Calculated properties

According to HSE06 fit to orders, monoclinic Ca2Mn3O8 in C2/m (transition: either) has a Curie–Weiss temperature Θ_CW from a spin-model fit to HSE06 energies of magnetic orders of -9 K. As measured, it has a Curie-Weiss temperature of -150.5 K (by magnetic susceptibility, on a polycrystal).